DFT results

[rev-vdW-DF2] P2 Sc1 Ta1 (P4/mmm, no. 123): calculated band gap = 0.00 eV
[DFT (PBEsol)] Al1 O2 V1 (R-3m, no. 166): formation energy = -1.99 eV per atom
[HISS] Ca1 Cd3 La2 (P4/mmm, no. 123) (remark: without LO-TO splitting): top zone-centre optical mode = 154 cm⁻¹
[HSE06 hybrid DFT] Ag2 Ga2 La1 Sr1 (P-3m1, no. 164) (remark: doubtful: it relaxed to a cell whose proportions differ from the given one's by over 8%): elastic tensor component C33 = 54.52 GPa, elastic tensor component C44 = 15.76 GPa, Poisson's ratio (Voigt–Reuss–Hill average) = 0.309, vL (polycrystal) = 3.363 km/s, transverse elastic wave velocity in the polycrystal = 1.766 km/s, θD from the mean sound velocity = 200.1 K
[PET-OMat-S+D3(BJ) (machine-learned potential)] Cd3Be2SeTe4 (I-4m2): atomic volume = 27.8 Å^3/atom
[DFT (PBEsol)] Mo1 Pd3 (P63/mmc, no. 194): ρ(300 K) = 18.4 μΩ-cm
[HSE06 hybrid DFT] C4 Nb1 Si2 Ta1 (P3m1, no. 156), -2.4% uniaxial strain parallel to [11-20]: calculated band gap = 0.00 eV
[SevenNet-0 (machine-learned potential)] Ni5 V1 (F-43m, no. 216), constrained to the ZrNi5 lattice (remark: without LO-TO splitting): top zone-centre optical mode = 425 cm⁻¹
[r2SCAN meta-GGA] W3Fe5 (P4/mmm), at 3 GPa: atomic volume = 12.9 Å^3/atom
[HSE06 hybrid DFT] Al3 As4 In3 Sb2 (P3m1, no. 156), (11-20)-plane biaxial strain: -2%: unit-cell parameter a = 4.235 Å, length of lattice vector c = 20.55 Å, ρ_calc = 4.957 g cm⁻³, average nearest-neighbor distance = 2.539 Å, minimum first-shell distance around Al = 2.425 Å, largest Al–ligand distance in the first coordination shell = 2.631 Å
[DFT (PBEsol)] Ag1 S4 Ti1 Y1 (Imma, no. 74): atomic volume = 21.2 Å^3/atom
[r2SCAN meta-GGA] Ru3Ir2Ag (P3m1): formation energy = 0.15 eV per atom
[RPA@r2SCAN] wurtzite beryllium telluride (P63mc, no. 186): formation energy = -0.56 eV per atom
[DFT (PBEsol)] Ge3 S4 Se4 Si1 (P1, no. 1): transverse elastic wave velocity in the polycrystal = 1.875 km/s, θD from the mean sound velocity = 211.8 K
[HSE06 hybrid DFT] HfSi6C2Ge5 (R3m): formation energy = 0.18 eV per atom
[HSE06 hybrid DFT] Pt2 Rh1 Zn1 (Cmmm, no. 65), (001)-plane biaxial strain: -3%: lowest Γ-point phonon frequency excluding acoustic modes (imaginary reported as negative) = 80.32 cm⁻¹
[DFT (PBEsol)] Mn1 Pd2 (C2/m, no. 12) (remark: not the ground state): formation energy = -0.16 eV per atom
[GFN1-xTB (tight binding)] B2 N1 P1 (Pmn21, no. 31), external pressure of 12 GPa: calculated minimum direct band gap = 2.381 eV
[DFT (PBEsol)] Au1 Mg2 N1 (R-3m, no. 166) (remark: without LO-TO splitting): top zone-centre optical mode = 503 cm⁻¹
[HSE06 hybrid DFT] B1 La2 Ni1 Zn1 (P4/mmm, no. 123): atomic volume = 22.5 Å^3/atom
[r2SCAN meta-GGA] Cu1 Pt7 (Fm-3m, no. 225): lowest Γ-point phonon frequency excluding acoustic modes (imaginary reported as negative) = 85.87 cm⁻¹, total EPC strength λ = 0.475, electron mean free path at 300 K = 6.420 nm
[HSE06 hybrid DFT] Nb1 O4 Sb1 (Cmc21, no. 36), (001)-plane biaxial strain: +1.6%, cell clamped out of plane: average nearest-neighbor distance = 1.944 Å, minimum first-shell distance around Sb = 2.006 Å, largest Sb–ligand distance in the first coordination shell = 2.171 Å
[r2SCAN meta-GGA] Cs1 K1 Li2 Se4 Zr1 (P2, no. 3), -3% uniaxial strain parallel to [100] (remark: without LO-TO splitting): top zone-centre optical mode = 433 cm⁻¹
[DFT (PBEsol)] Ce1 Cu1 Ge1 (P63/mmc, no. 194), (0001)-plane biaxial strain: +0.8%: calculated band gap = 0.00 eV
[SevenNet-l3i5 (machine-learned potential)] Li1 Na1 O2 (P-6m2, no. 187): elastic tensor component C11 = -122.9 GPa, elastic tensor component C12 = 359.0 GPa, elastic tensor component C13 = -2.73 GPa, elastic tensor component C33 = 105.2 GPa, elastic tensor component C44 = -9.51 GPa
[PET-OMat-S+D3(BJ) (machine-learned potential)] Ca2Mg4SSe5 (P-1): formation energy = -1.58 eV per atom
[DFT (PBEsol)] AuGaI4 (I-4): lowest Γ-point phonon frequency excluding acoustic modes (imaginary reported as negative) = 21.71 cm⁻¹
[DFT (PBEsol)] B1 Pd2 (Pnnm, no. 58): atomic volume = 12.4 Å^3/atom; vs experiment: volume = 12.47 Å³/atom (diffraction)
[DFT (PBEsol)] ZrNbAl4 (F-43m): density of states within about 0.2 eV of the Fermi energy = 0.394 states/eV per atom, Hill-averaged shear modulus GH = 96.02 GPa, isotropic Young's modulus in the Voigt–Reuss–Hill (VRH) scheme = 232.3 GPa, elastic tensor component C11 = 269.8 GPa, elastic tensor component C12 = 64.99 GPa, elastic tensor component C44 = 91.98 GPa
[r2SCAN meta-GGA] Cl1 I1 Li2 (I-42d, no. 122), (001)-plane biaxial strain: -1.5%: calculated band gap = 5.14 eV
[HISS] Bi1 Nb1 Ti1 V1 (I4/mmm, no. 139): density of states within about 0.2 eV of the Fermi energy = 0.334 states/eV per atom
[r2SCAN+rVV10] Cl2 S1 Sr2 (P-3m1, no. 164): calculated band gap = 4.19 eV